Simulation summary

Ba₂ZrTiO₆ (space group P4/mmm, No. 123) was studied in DFT (PBE), where its volume equals 14 Å³ per atom.

CoNi₂Al₂ (space group Imm2, No. 44) was studied in DFT (PBEsol), where its volume equals 12 Å³ per atom.

ordered Cd₀.₆₂₅Zn₀.₃₇₅S (space group Cm, No. 8) was studied in DFT (PBE), where its ⟨dNN⟩ (S site, 4-fold coordination) equals 2.492 Å.

Within DFT (PBE), Ruddlesden-Popper Sr₃Mo₂O₇ is found to have a volume of 14 Å³ per atom.

Cs2AgScCl6 (space group P4/mmm) was studied in DFT (PBEsol), where its formation enthalpy equals -1.8 eV atom⁻¹.

MgHg7O8 (space group P3m1) was studied in SevenNet-0 (machine-learned potential) (remark: without LO-TO splitting), where its highest optical phonon frequency at Γ equals 509 cm^-1.

Within PBE+D3(BJ), LaVS₄ (space group P2/m, No. 10) is found to have a mean distance between the S site and its first-shell neighbors of 2.293 Å.

MgZnO2 (space group P3m1) was studied in HSE06@PBE, where its computed minimum direct energy gap equals 3.088 eV. Experimentally, MgZnO2 (alloy, P63mc) has a band gap of 4.5 eV (film).